With r2SCAN meta-GGA, we obtain for InAlO$_3$ (R3c, No. 161) an atomic volume of 10 Å^3/atom. Calculations on Co5Pd (R32) (-3% uniaxial strain along [1-100]) with DFT (PBEsol) yield an atomic volume of 11 Å^3/atom. With DFT (PBEsol), we obtain for ThSbS (P4/nmm, No. 129) an atomic volume of 24 Å^3/atom. Calculations on TiWO5 (I4mm) with PET-MAD-S 1.6+D3(BJ) (machine-learned potential) yield an atomic volume of 17 Å^3/atom. Calculations on KScTi$_2$O$_6$ (Amm2, No. 38) with LAK yield an atomic volume of 12 Å^3/atom. With PET-MAD-S 1.6+D3(BJ) (machine-learned potential), we obtain for ordered As$_2$S$_2$Te$_{0.5}$Se$_{0.5}$ (Imm2, No. 44) (-1.5% [100] uniaxial strain) an atomic volume of 28 Å^3/atom. Calculations on TaInS$_2$ (P6$_3$/mmc, No. 194) with DFT (PBEsol) yield an atomic volume of 20 Å^3/atom. Calculations on TiHfCSi (R3m, No. 160) (at 6 GPa) with PET-MAD-S 1.6 (machine-learned potential) yield an atomic volume of 14 Å^3/atom. With DFT (PBEsol), we obtain for AuCd (P-6m2, No. 187) an atomic volume of 18 Å^3/atom. Experimentally, AuCd (Pm-3m) has a volume of 18.30 Å³/atom (diffraction). With DFT-LDA, we obtain for rhombohedral potassium niobate (+1.6% equibiaxial strain in (0001)) an atomic volume of 13 Å^3/atom. In experiments on unstrained KNbO3 (P4mm), the volume is 12.98 Å³/atom (diffraction). Calculations on BeCd$_4$Zn$_3$O$_8$ (Pm, No. 6) with MACE-MPA-0+D3(BJ) (machine-learned potential) yield an atomic volume of 13 Å^3/atom. With PET-OMat-S (machine-learned potential), we obtain for Fe2Co3Pt (Cmmm) (+1.6% biaxial strain in the (100) plane) an atomic volume of 12 Å^3/atom.